PtAsS (P213): calculated and measured properties

### Lattice constant a
| source | value | notes |
|---|---|---|
| DFT (r2SCAN) | 5.989 Å | calculated |
| lab | 5.929 Å | - |